Simulation summary

Ge16PF31 [P1] | r²SCAN+D4 (remark: the magnetic order is undecided) | site magnetic moment (max.): 0.64 μB | saturation magnetization: 0.03 T | energy advantage of parallel spin alignment over the best alternative arrangement: 0.0 meV per magnetic atom
SnTcSb10As12Te36 [Pm, #6] | r²SCAN+rVV10 | site magnetic moment (max.): 1.70 μB | saturation magnetization: 0.00 T | absolute value of the spin polarization at EF: 0.00 % | energy advantage of parallel spin alignment over the best alternative arrangement: -14 meV per magnetic atom
Mn2GeO6 [P-31m, #162] | r²SCAN | site magnetic moment (max.): 2.39 μB | saturation magnetization: 0.00 T | energy advantage of parallel spin alignment over the best alternative arrangement: -25 meV per magnetic atom
NiTeO3 [Pnma] | r²SCAN+U | site magnetic moment (max.): 1.70 μB | saturation magnetization: 0.00 T | energy advantage of parallel spin alignment over the best alternative arrangement: -24 meV per magnetic atom [experimental value: ordered moment 1.88 μB (for Ni, along b, 2.5 K, neutron powder diffraction)]
FeIr2 [Immm, #71] | r²SCAN | site magnetic moment (max.): 3.00 μB | saturation magnetization: 0.74 T | absolute value of the spin polarization at EF: 15 % | energy advantage of parallel spin alignment over the best alternative arrangement: 45 meV per magnetic atom
YFeNi4 [Cmmm, #65] | r²SCAN | site magnetic moment (max.): 2.97 μB | saturation magnetization: 0.62 T | absolute value of the spin polarization at EF: 40 % | energy advantage of parallel spin alignment over the best alternative arrangement: 62 meV per magnetic atom [experimental value: YFeNi4 (P6/mmm): saturation moment per atom 0.597 μB]
Ni3GeV4O16 [P-1, #2] | r²SCAN+U (remark: the magnetic order is undecided) | site magnetic moment (max.): 1.68 μB | saturation magnetization: 0.17 T | energy advantage of parallel spin alignment over the best alternative arrangement: -1 meV per magnetic atom
CoPtHg8 [Pm-3m] | r²SCAN | site magnetic moment (max.): 1.30 μB | saturation magnetization: 0.00 T | absolute value of the spin polarization at EF: 0.00 % | energy advantage of parallel spin alignment over the best alternative arrangement: -51 meV per magnetic atom
Ba2MnPd2 [P-3m1, #164] | r²SCAN+rVV10 | site magnetic moment (max.): 4.13 μB | saturation magnetization: 0.00 T | absolute value of the spin polarization at EF: 0.00 % | energy advantage of parallel spin alignment over the best alternative arrangement: -82 meV per magnetic atom
Mg15NiSi16As32 [P2, #3] | r²SCAN | site magnetic moment (max.): 1.23 μB | saturation magnetization: 0.00 T | energy advantage of parallel spin alignment over the best alternative arrangement: -3 meV per magnetic atom
BaIrO3 [C2/c, #15] | r²SCAN | site magnetic moment (max.): 0.64 μB | saturation magnetization: 0.17 T | absolute value of the spin polarization at EF: 76 % | energy advantage of parallel spin alignment over the best alternative arrangement: 7 meV per magnetic atom [experimental value: BaIrO3 (C2/m): net moment 0.006 μB/atom (a weak ferromagnet's, saturated only at 20 T, at 5 K)]
Zr4Fe7Si [Pnnm] | r²SCAN | site magnetic moment (max.): 2.74 μB | saturation magnetization: 0.80 T | absolute value of the spin polarization at EF: 20 % | energy advantage of parallel spin alignment over the best alternative arrangement: 72 meV per magnetic atom
MoNi20Zn2B6 [Imm2] | r²SCAN (remark: the magnetic order is undecided) | site magnetic moment (max.): 0.30 μB | saturation magnetization: 0.04 T | absolute value of the spin polarization at EF: 4 % | energy advantage of parallel spin alignment over the best alternative arrangement: 0.0 meV per magnetic atom
monoclinic VTe2 [C2/m] | r²SCAN+rVV10 (remark: the magnetic order is undecided) | site magnetic moment (max.): 1.78 μB | saturation magnetization: 0.22 T | absolute value of the spin polarization at EF: 50 % | energy advantage of parallel spin alignment over the best alternative arrangement: 3 meV per magnetic atom
Be2NiAl2GeO8 [P2_1/c, #14] | r²SCAN+U | site magnetic moment (max.): 1.66 μB | saturation magnetization: 0.00 T | energy advantage of parallel spin alignment over the best alternative arrangement: -1.6 meV per magnetic atom
CeTi14Sn4TcO40 [P-1] | r²SCAN | site magnetic moment (max.): 1.65 μB | energy advantage of parallel spin alignment over the best alternative arrangement: -2 meV per magnetic atom